Calculated properties

We ran GGA-PBEsol on MgCdZn2Se2S2 (C2) and found that its polycrystalline longitudinal sound velocity is 4.542 km s⁻¹, its transverse sound velocity vt of the polycrystalline aggregate is 2.236 km s⁻¹ and its elastic-constant Debye temperature TD is 263.2 K.
When ZnGaInO₄ (Imma) is calculated with r2SCAN+D4, the atomic volume is 11.4 Å³/atom.
When wurtzite GaP (P6₃mc) (+2.4% biaxial strain parallel to (101̄0)) is calculated with SCAN0, the theoretical minimum direct band gap is 2.982 eV. As measured, GaP (P63mc) has a band gap of 2.19 eV (nanostructure, film, 10 K, photoluminescence excitation).
When NaNCO (Cmcm) is calculated with r2SCAN+D3(BJ) (remark: doubtful), the a-axis length is 3.393 Å, the unit-cell edge length c is 6.118 Å and the mean bond length between the Na site and its 2 nearest neighbours is 2.449 Å.
When Bi₂CaSrO₆ (R3) (-1.5% biaxial strain parallel to (101̄0)) is calculated with PET-MAD-S 1.6 (machine-learned potential), the atomic volume is 14.9 Å³/atom.
When AuGeSb (P2₁3) is calculated with GGA-PBEsol (remark: without LO-TO splitting), the highest-frequency Γ mode without LO–TO splitting is 192 cm⁻¹.
When NaGeAs (P3m1) is calculated with GGA-PBEsol, the lowest q = 0 optical phonon frequency ν_opt (minus sign if imaginary) is 92.19 cm⁻¹.
When SnGe7C4 (C2) is calculated with PET-MAD-S 1.6 (machine-learned potential) (remark: doubtful: the cell is unstable against strain in DFT), the Hill shear modulus is 63.82 GPa, the Young's modulus (Voigt–Reuss–Hill average) is 162.4 GPa, the VRH Poisson's ratio is 0.272, the polycrystalline longitudinal sound velocity is 5.846 km s⁻¹, the transverse sound velocity vt of the polycrystalline aggregate is 3.271 km s⁻¹ and the elastic-constant Debye temperature TD is 433.2 K.
We ran EAM (force field) on A15 AuTa₃ (Pm3̄n) (remark: without LO-TO splitting) and found that its highest-frequency Γ mode without LO–TO splitting is 196 cm⁻¹.
We ran GGA-PBEsol on Cd₅CaAs₄ (P3̄m1) and found that its elastic stiffness coefficient c33 is 88.62 GPa, its elastic stiffness coefficient c44 is 6.02 GPa, its VRH Poisson's ratio is 0.423, its polycrystalline longitudinal sound velocity is 3.298 km s⁻¹, its transverse sound velocity vt of the polycrystalline aggregate is 1.207 km s⁻¹ and its elastic-constant Debye temperature TD is 143.5 K.
We ran HISS on SiGe₄C (P3m1) (at 6 GPa) and found that its lowest q = 0 optical phonon frequency ν_opt (minus sign if imaginary) is 68.81 cm⁻¹.
When Sr₆S₅Se (C2/m) is calculated with r²SCAN, the formation energy is -2.47 eV/atom.
When CuMo₂Ti₃ (P4/mmm) is calculated with EAM (force field) (remark: without LO-TO splitting), the highest-frequency Γ mode without LO–TO splitting is 251 cm⁻¹.
We ran LDA (VWN) on GaNiPdTi (F4̄3m) (keeping the TiPdNiAl lattice) and found that its density of states within about 0.2 eV of the Fermi energy is 0.844 states/eV per atom, its mean Fermi speed is 2.809 10⁵ m/s and its highest spin moment of any atom is 0.000 μB.
We ran HSE on Pb₃Sn₂Si₃ (Cmm2) and found that its density of states within about 0.2 eV of the Fermi energy is 0.059 states/eV per atom, its Hill shear modulus is 26.74 GPa, its Young's modulus (Voigt–Reuss–Hill average) is 67.60 GPa, its VRH Poisson's ratio is 0.264, its polycrystalline longitudinal sound velocity is 3.616 km s⁻¹ and its transverse sound velocity vt of the polycrystalline aggregate is 2.047 km s⁻¹.
We ran GGA-PBEsol on Cd2Fe3Si (R-3m) and found that its density of states within about 0.2 eV of the Fermi energy is 0.740 states/eV per atom, its DOS spin polarization near EF is -50.81 %, its Hill shear modulus is 73.94 GPa, its Young's modulus (Voigt–Reuss–Hill average) is 189.7 GPa, its elastic stiffness coefficient c11 is 240.1 GPa and its elastic stiffness coefficient c12 is 96.30 GPa.